Simulation summary

Formula & Symmetry & Theory & Average volume per atom [A^3/atom] & experiment \\
\hline
beta-AlLuB$_4$ & - & DFT-r2SCAN & 10 & volume = 9.88 Å³/atom (298 K, diffraction) \\
rock-salt AgCl & Fm-3m & DFT-r2SCAN & 21 & volume = 21.33 Å³/atom (diffraction) \\
Al$_2$Mn$_3$B$_3$O$_{12}$ & Ia$\bar{3}$d & r²SCAN+U & 8 & - \\
VBa$_2$O$_4$ & I4/mmm & r²SCAN+U+rVV10 & 15 & - \\
InMnCuTe$_3$ & Cc & DFT-r2SCAN & 31 & - \\
AlGaAs$_2$ & P$\bar{4}$m2 & DFT-r2SCAN & 23 & - \\
TaCoGe & P4/nmm & DFT-r2SCAN & 14 & - \\
Ba2BiSbO6 & R-3 & DFT-HSE06 & 16 & volume = 15.66 Å³/atom (diffraction) \\
Pt$_3$Rb$_2$S$_4$ & Fmmm & DFT-PBE & 27 & volume = 25.59 Å³/atom (diffraction) \\
FeLi$_2$O$_3$ & Fddd & r²SCAN+U & 8 & - \\
CuPt-ordered Ga$_2$AsP & - & r²SCAN+rVV10 & 21 & - \\
Ag2HfCl6 & P-31c & r²SCAN+rVV10 & 24 & - \\
RhRb$_3$ & Fm$\bar{3}$m & r²SCANh & 36 & - \\
CuRbO & I4/mmm & DFT-r2SCAN & 22 & volume = 22.04 Å³/atom (diffraction) \\
Pb2ZnSi2O7 & P-421m & DFT-r2SCAN & 14 & - \\
AlMnNa$_2$H$_6$ & Fm$\bar{3}$m & DFT-r2SCAN & 10 & - \\
CsMoBr3 & C2/c & r²SCAN+U & 36 & - \\
BiK$_2$Br$_6$ & P2$_1$/c & r²SCAN+rVV10 & 33 & - \\
VCu$_2$RbS$_4$ & Ama2 & DFT-r2SCAN & 23 & volume = 22.71 Å³/atom (293 K, diffraction) \\
Ga$_2$Zr & Fd$\bar{3}$m & DFT-r2SCAN & 17 & Ga2Zr (Cmmm): volume = 17.69 Å³/atom (diffraction) \\
Cu$_2$CsI$_3$ & Cmcm & DFT-r2SCAN & 37 & volume = 35.30 Å³/atom (diffraction) \\
V2SiB2 & P-6m2 & DFT-r2SCAN & 10 & - \\
CaNaSb & P$\bar{6}$2m & vdW-DF3-opt2 & 28 & - \\
AlGaP$_2$ & Pmc2$_1$ & r²SCANh & 20 & - \\